HfZr3Si4 [Pm], +1.2% shear strain between [100] and [010] by MS2 => density of states N(E) averaged over approximately E_F ± 0.2 eV 0.239 states/eV per atom
fluorite-type CoSi2 by WC => density of states N(E) averaged over approximately E_F ± 0.2 eV 0.341 states/eV per atom, mean magnitude of the group velocity on the Fermi surface 7.563 10⁵ m/s
GaSi2 [P-3m1] by GGA-PBEsol (remark: doubtful) => density of states N(E) averaged over approximately E_F ± 0.2 eV 0.378 states/eV per atom
FeSc2Hf [P4/mmm], cell parameters taken from HfTi2Fe by r²SCAN => density of states N(E) averaged over approximately E_F ± 0.2 eV 0.763 states/eV per atom, mean magnitude of the group velocity on the Fermi surface 3.393 10⁵ m/s
stannite-type FeCu2GeS4, +0.8% uniaxial deformation along [001] by GGA-PBE (remark: not the ground state) => density of states N(E) averaged over approximately E_F ± 0.2 eV 0.242 states/eV per atom, spin polarisation of the electronic states near the Fermi level -53.25 %, largest on-site spin moment 2.994 μB, strain energy E_s 0.229 meV/atom, uniaxial stress (tension positive) 0.466 GPa; vs experiment: FeCu2GeS4 (I-42m): ordered moment = 3.5 μB (for Fe, give or take 0.3, at 4.2 K, by neutron diffraction, on a powder)
Ni4Pd2PtFe [P4mm] by DFT-LDA => density of states N(E) averaged over approximately E_F ± 0.2 eV 1.325 states/eV per atom, spin polarisation of the electronic states near the Fermi level -49.81 %, largest on-site spin moment 2.905 μB
W3Ti [Cmmm] by revTPSS => density of states N(E) averaged over approximately E_F ± 0.2 eV 0.752 states/eV per atom, mean magnitude of the group velocity on the Fermi surface 4.790 10⁵ m/s
Ru2SrBaO6 [Amm2] by GGA-PBEsol => density of states N(E) averaged over approximately E_F ± 0.2 eV 0.656 states/eV per atom, largest on-site spin moment 0.000 μB
Ba2TiTe4 [I4/mmm] by GGA-PBE (remark: doubtful) => density of states N(E) averaged over approximately E_F ± 0.2 eV 0.188 states/eV per atom
Ga3InN3Sb [P3m1], (0001) in-plane biaxial strain of -0.8% by DFT-LDA => density of states N(E) averaged over approximately E_F ± 0.2 eV 0.123 states/eV per atom, strain energy E_s 2.005 meV/atom, average in-plane stress (tensile positive) -2.711 GPa
Pd2LaSi2 [I4/mmm] by WC => density of states N(E) averaged over approximately E_F ± 0.2 eV 0.524 states/eV per atom
NiPtIr2Si4 [Pm] by GGA-PBE => density of states N(E) averaged over approximately E_F ± 0.2 eV 0.185 states/eV per atom
Ti2TaC2N [P-3m1] by LDA (VWN) => density of states N(E) averaged over approximately E_F ± 0.2 eV 0.354 states/eV per atom
NbTa2Si6 [C222] by PW91 => density of states N(E) averaged over approximately E_F ± 0.2 eV 0.358 states/eV per atom
ordered TaAs0.5P0.5 [Imm2], (001) in-plane biaxial strain of -1.5% by GGA-PBE => density of states N(E) averaged over approximately E_F ± 0.2 eV 0.136 states/eV per atom, strain energy E_s 8.585 meV/atom, average in-plane stress (tensile positive) -5.479 GPa
MoTaN2 [P-3m1], (10-10) in-plane biaxial strain of +1.6% by DFT-LDA => density of states N(E) averaged over approximately E_F ± 0.2 eV 0.402 states/eV per atom, mean magnitude of the group velocity on the Fermi surface 5.942 10⁵ m/s
BC8 Sn by GGA-PBEsol => density of states N(E) averaged over approximately E_F ± 0.2 eV 0.353 states/eV per atom, total energy with respect to the diamond structure 61.09 meV/atom
antiperovskite SnCo3C [Pm-3m], (001) in-plane biaxial strain of -2.4% by GGA-PBE => density of states N(E) averaged over approximately E_F ± 0.2 eV 0.794 states/eV per atom, spin polarisation of the electronic states near the Fermi level -12.63 %, largest on-site spin moment 0.617 μB, strain energy E_s 16.69 meV/atom, average in-plane stress (tensile positive) -10.17 GPa
ordered Ta0.75Nb0.25C [C2/m], +0.5% uniaxial deformation along [001] by r²SCAN => density of states N(E) averaged over approximately E_F ± 0.2 eV 0.322 states/eV per atom, strain energy E_s 0.421 meV/atom, uniaxial stress (tension positive) 2.488 GPa
TiNb2Hf2C5 [I4mm], 2 GPa by GGA-PBEsol => density of states N(E) averaged over approximately E_F ± 0.2 eV 0.278 states/eV per atom
stannite SnMnCu2S4 [I-42m], +1.5% uniaxial deformation along [100] by GGA-PBE => density of states N(E) averaged over approximately E_F ± 0.2 eV 0.120 states/eV per atom, spin polarisation of the electronic states near the Fermi level 18.01 %, largest on-site spin moment 3.961 μB, strain energy E_s 0.617 meV/atom; vs experiment: SnMnCu2S4 (I-42m): ordered moment = 4.28 μB (for Mn, at 2 K, by neutron diffraction, on a single crystal)
ZnPtTaZr [P4mm] by rSCAN => density of states N(E) averaged over approximately E_F ± 0.2 eV 0.832 states/eV per atom, mean magnitude of the group velocity on the Fermi surface 4.176 10⁵ m/s
BaTaSe2 [P-6m2] by r²SCAN => density of states N(E) averaged over approximately E_F ± 0.2 eV 0.435 states/eV per atom, mean magnitude of the group velocity on the Fermi surface 5.170 10⁵ m/s
VMoCo2As4 [P-6m2], cell parameters taken from Co2MoVP4 by PW91 => density of states N(E) averaged over approximately E_F ± 0.2 eV 0.446 states/eV per atom
Al4NPAs2 [P-42m] by WC (remark: doubtful) => density of states N(E) averaged over approximately E_F ± 0.2 eV 0.032 states/eV per atom
B2 RuAl [Pm-3m], +1% uniaxial strain along [111] by GGA-PBEsol => density of states N(E) averaged over approximately E_F ± 0.2 eV 0.814 states/eV per atom, mean magnitude of the group velocity on the Fermi surface 5.449 10⁵ m/s
YReOs2Si2 [Cmmm], at 1.5 GPa by r²SCAN+rVV10 => density of states N(E) averaged over approximately E_F ± 0.2 eV 0.652 states/eV per atom
PdPtGe2 [Pmn2_1], 7.5 GPa by optB88-vdW => density of states N(E) averaged over approximately E_F ± 0.2 eV 0.256 states/eV per atom
MoTiS4 [P-6m2] by revTPSS (remark: doubtful) => density of states N(E) averaged over approximately E_F ± 0.2 eV 0.196 states/eV per atom
D022 Al3Ta [I4/mmm], +2% uniaxial deformation along [110] by AM05 => density of states N(E) averaged over approximately E_F ± 0.2 eV 0.164 states/eV per atom, mean magnitude of the group velocity on the Fermi surface 3.428 10⁵ m/s
GaHgSSe, two-dimensional structure, in-plane ε_xx = ε_yy = +1% by DFT-LDA => density of states N(E) averaged over approximately E_F ± 0.2 eV 0.344 states/eV per atom, strain energy E_s 1.503 meV/atom, mean normal membrane stress (tension positive) 0.943 N/m
CoRhRuNb [Pmmm], (001) in-plane biaxial strain of +4.5% by PW91 => density of states N(E) averaged over approximately E_F ± 0.2 eV 1.025 states/eV per atom, mean magnitude of the group velocity on the Fermi surface 3.555 10⁵ m/s